tetragonal BeFeNi2 (P4/mmm, no. 123) was studied in GGA-PBEsol, where its electronic DOS in a window of about ±0.2 eV centered on the Fermi energy equals 0.533 states/eV per atom, its spin polarization near the Fermi level equals -22.97 % and its largest on-site spin moment equals 2.607 μB.
Within WC, 2H-Ag is found to have an electronic DOS in a window of about ±0.2 eV centered on the Fermi energy of 0.285 states/eV per atom.
Within GGA-PBE, Sc6CoTe2 (P-62m) (-0.5% uniaxial strain along [0001]) is found to have an electronic DOS in a window of about ±0.2 eV centered on the Fermi energy of 1.233 states/eV per atom.
Within rSCAN, orthorhombic ordered Nb0.5Ta0.5VSi2 (Pmmm, no. 47) is found to have an electronic DOS in a window of about ±0.2 eV centered on the Fermi energy of 0.545 states/eV per atom.
Within r²SCAN+D3(BJ), cubic Cu2AuIn (F-43m, no. 216) is found to have an electronic DOS in a window of about ±0.2 eV centered on the Fermi energy of 0.250 states/eV per atom and an average Fermi velocity of 13.51 10⁵ m/s.
hexagonal ZrReS4 (P-6m2, no. 187) was studied in LDA+SOC, where its electronic DOS in a window of about ±0.2 eV centered on the Fermi energy equals 0.601 states/eV per atom.
tetragonal CaCu2P2 (I4/mmm, no. 139) was studied in TPSS, where its electronic DOS in a window of about ±0.2 eV centered on the Fermi energy equals 0.307 states/eV per atom.
Within PBE+rVV10L, tetragonal MnCo6Pt (P4/mmm, no. 123) (+1.5% biaxial strain in the (100) plane) (remark: doubtful: the average over energy may be far from the value at the Fermi level itself, and can even change the other way) is found to have an electronic DOS in a window of about ±0.2 eV centered on the Fermi energy of 1.570 states/eV per atom and a spin polarization near the Fermi level of -23.69 %.
Within LAK, tetragonal Ni2CuAl3 (P4mm, no. 99) (+0.8% uniaxial strain along [001]) is found to have an electronic DOS in a window of about ±0.2 eV centered on the Fermi energy of 0.348 states/eV per atom.
cubic Fe3Si (Pm-3n, no. 223) was studied in GGA-PBE, where its electronic DOS in a window of about ±0.2 eV centered on the Fermi energy equals 0.793 states/eV per atom, its spin polarization near the Fermi level equals -4.54 % and its largest on-site spin moment equals 2.091 μB. In experiments on Fe3Si (Fm-3m), the ordered moment is 2.2 μB (for Fe).
monoclinic FeNiP2Br2 (Pm, no. 6) (at 6 GPa) was studied in r²SCAN, where its electronic DOS in a window of about ±0.2 eV centered on the Fermi energy equals 0.504 states/eV per atom.
Within GGA-PBEsol, hexagonal CdTe (P63/mmc, no. 194) is found to have an electronic DOS in a window of about ±0.2 eV centered on the Fermi energy of 0.212 states/eV per atom, an average Fermi velocity of 5.000 10⁵ m/s, a Voigt–Reuss–Hill shear modulus of 11.25 GPa, a Young's modulus (Voigt–Reuss–Hill average) of 31.61 GPa, a c11 of 68.91 GPa and a c12 of 49.11 GPa. Experiment gives CdTe (F-43m) a shear modulus of 14 GPa (polycrystal, 298 K). Experiment gives CdTe (phase not stated) a Young's modulus of 35.9 GPa (polycrystal, 77 K, hot-pressed Irtran).
hexagonal KHgAs (P63mc, no. 186) (on the lattice of KSnAs) was studied in GGA-PBE (remark: doubtful), where its electronic DOS in a window of about ±0.2 eV centered on the Fermi energy equals 0.447 states/eV per atom.
Within r²SCAN+rVV10, monoclinic ordered Ta0.5Nb0.5N (Cm, no. 8) (remark: doubtful) is found to have an electronic DOS in a window of about ±0.2 eV centered on the Fermi energy of 0.044 states/eV per atom.
Within GGA-PBE, GdAgPb (P63/mmc) (remark: doubtful) is found to have an electronic DOS in a window of about ±0.2 eV centered on the Fermi energy of 0.713 states/eV per atom and a spin polarization near the Fermi level of -41.47 %.
trigonal ordered W0.5Mo0.5N (P-3m1, no. 164) (-1% biaxial strain in the (0001) plane) was studied in GGA-PBEsol, where its electronic DOS in a window of about ±0.2 eV centered on the Fermi energy equals 0.435 states/eV per atom, its average Fermi velocity equals 7.490 10⁵ m/s, its strain energy equals 4.362 meV/atom and its average in-plane normal stress (+ tensile, − compressive) equals -7.480 GPa.
L12 CuAu3 was studied in RPBE (remark: doubtful), where its electronic DOS in a window of about ±0.2 eV centered on the Fermi energy equals 0.349 states/eV per atom and its average Fermi velocity equals 8.782 10⁵ m/s.
Within rSCAN, Bi3Sb (Cm) (remark: doubtful) is found to have an electronic DOS in a window of about ±0.2 eV centered on the Fermi energy of 0.064 states/eV per atom.
Within PW91, δ-WN (P-6m2) (-2.25% biaxial strain in the (0001) plane) is found to have an electronic DOS in a window of about ±0.2 eV centered on the Fermi energy of 0.498 states/eV per atom and an average Fermi velocity of 7.368 10⁵ m/s.
orthorhombic SrCd2S3 (Cmmm, no. 65) was studied in GGA-PBE, where its electronic DOS in a window of about ±0.2 eV centered on the Fermi energy equals 0.129 states/eV per atom.
Rh was studied in GGA-PBE, where its electronic DOS in a window of about ±0.2 eV centered on the Fermi energy equals 1.380 states/eV per atom, its average Fermi velocity equals 5.863 10⁵ m/s, its Voigt–Reuss–Hill shear modulus equals 155.8 GPa, its Young's modulus (Voigt–Reuss–Hill average) equals 389.3 GPa, its c11 equals 416.5 GPa and its c12 equals 180.4 GPa. Experiment gives it a shear modulus of 153 GPa, a Young's modulus of 372 GPa (fcc), a C11 of 412.6 GPa (single crystal, 300 K) and a C12 of 194 GPa (single crystal).
Within r²SCAN, Ag5CdSn2 (Pmm2) (+2% uniaxial strain along [100]) is found to have an electronic DOS in a window of about ±0.2 eV centered on the Fermi energy of 0.239 states/eV per atom.
Within revTPSS, hexagonal KMo2AgC2 (P-6m2, no. 187) is found to have an electronic DOS in a window of about ±0.2 eV centered on the Fermi energy of 0.593 states/eV per atom.
Within r²SCAN, trigonal TlGaPAs (P3m1, no. 156) (+2% uniaxial strain along [0001]) (remark: doubtful) is found to have an electronic DOS in a window of about ±0.2 eV centered on the Fermi energy of 0.020 states/eV per atom.
Sb2OTe2 (P4/nmm) (on the lattice of Sb2OSe2) was studied in PBE+D3(BJ) (remark: doubtful), where its electronic DOS in a window of about ±0.2 eV centered on the Fermi energy equals 0.142 states/eV per atom.
Within optB88-vdW, cubic ScSb (Fm-3m, no. 225) (on the lattice of ScBi) is found to have an electronic DOS in a window of about ±0.2 eV centered on the Fermi energy of 0.170 states/eV per atom, an average Fermi velocity of 5.818 10⁵ m/s, a Voigt–Reuss–Hill shear modulus of 32.39 GPa, a Young's modulus (Voigt–Reuss–Hill average) of 80.05 GPa, a c11 of 113.3 GPa and a c12 of 19.07 GPa.
Within LAK, SnSb (P-6m2) is found to have an electronic DOS in a window of about ±0.2 eV centered on the Fermi energy of 0.545 states/eV per atom.
orthorhombic TiWSi4 (F222, no. 22) was studied in LDA (VWN), where its electronic DOS in a window of about ±0.2 eV centered on the Fermi energy equals 0.333 states/eV per atom.
Within MS2, C54 TiSi2 (Fddd) is found to have an electronic DOS in a window of about ±0.2 eV centered on the Fermi energy of 0.347 states/eV per atom.
Within rSCAN, trigonal RuMo2Si6 (P-3m1, no. 164) is found to have an electronic DOS in a window of about ±0.2 eV centered on the Fermi energy of 0.519 states/eV per atom.
bcc Au was studied in RPBE (remark: doubtful), where its electronic DOS in a window of about ±0.2 eV centered on the Fermi energy equals 0.279 states/eV per atom.
ThSi (P63/mmc) (+3% uniaxial strain along [0001]) was studied in LDA, where its electronic DOS in a window of about ±0.2 eV centered on the Fermi energy equals 0.421 states/eV per atom, its average Fermi velocity equals 2.648 10⁵ m/s, its strain energy equals 14.93 meV/atom and its σ (uniaxial, tension positive) equals 4.839 GPa.